Simulation summary

fcc ruthenium
functional: DFT-PBE
atomic volume: 13.8 A^3/atom
lab value: Ru (P63/mmc): volume = 13.55 Å³/atom (diffraction)

ordered In₀.₅Ga₀.₅Se in P6₃mc, hexagonal, nanosheet, N = 4 layers
functional: PBE+D3(BJ)
mean NN distance: 2.572 Å
z_max − z_min of the atomic positions: 29.67 Å
mean layer spacing: 8.183 Å

In₆N₅P in P3m1, trigonal
functional: PET-OMat-S (machine-learned potential)
elastic stiffness coefficient c44: 37.01 GPa
νH: 0.319
hardness (Vickers, empirical estimate): 6.375 GPa

InAuO₂ in R3̄m, rhombohedral
functional: DFT-PBEsol
theoretical band gap Eg: 0.00 eV

SnZrO₄ in Pmma, orthorhombic
functional: DFT-PBEsol
relative permittivity εr (electronic contribution, averaged over directions): 3.137
mean long-wavelength refractive index: 1.771

Mn₂Rb₃Cl₇ in I4/mmm, tetragonal, oxygen dopant on a chlorine site (site 3 of 3), 14.3% O substitution
functional: DFT-PBE
cell spin magnetic moment: 9 Bohr magnetons

InCuGe₂O₆ in R3, rhombohedral
functional: MACE-MPA-0 (machine-learned potential)
shear modulus (VRH average): 56.64 GPa
polycrystalline Young's modulus (Hill): 149.0 GPa
elastic stiffness coefficient c11: 285.5 GPa
elastic stiffness coefficient c12: 129.0 GPa
elastic stiffness coefficient c13: 71.93 GPa
elastic stiffness coefficient c33: 162.8 GPa

(110)-oriented half-Heusler FeTiSb surface, 10.4 Å thick
functional: DFT-PBEsol
mean NN distance: 2.444 Å
slab thickness d between the centres of the outermost atoms: 8.324 Å
minimum interatomic distance: 2.255 Å